Computed values

formula  space group  theory  remark  E_form [eV/atom]  experiment
Fe7PtPd6  P4/mmm  PW91  doubtful: it includes the strain energy of another functional's geometry  -0.09  -
FeB-type LaSi  -  r²SCAN+rVV10  doubtful: it includes the strain energy of another functional's geometry  -0.82  formation enthalpy -130 kJ/mol (298 K)
CaMgPt6O8  Pm-3, #200  r²SCAN  doubtful: it includes the strain energy of another functional's geometry  -1.12  -
Hf2TaTiSi4  Pm  r²SCAN+SOC  doubtful: it includes the strain energy of another functional's geometry  -0.73  -
TaW2Ge3Si3  Cm, #8  PET-OMAD-S (machine-learned potential)  -  -0.27  -
epsilon-FeSi  P213  r²SCAN  -  -0.28  formation enthalpy -19.2 kcal/mol, or -0.416 eV/atom (FeSi type)
spinel Si3N4  -  PBE+D3(BJ)  doubtful: it includes the strain energy of another functional's geometry  -1.14  formation enthalpy -776 kJ/mol (powder, oxide melt drop solution calorimetry)
Al4Sb3As  P-43m  GGA-PBEsol  -  -0.17  -
rhombohedral AgTaO3  R3c, #161  vdW-DF-C09  -  -2.22  -
InVO3  Pnma  GGA-PBEsol  -  -1.90  -
B2 IrAl  -  GGA-PBEsol  -  -0.94  formation enthalpy -185.5 kJ/mol (powder, direct synthesis calorimetry)
Hf2ZrMoSi4  Pmmm, #47  PET-OMAD-S (machine-learned potential)  -  -0.43  -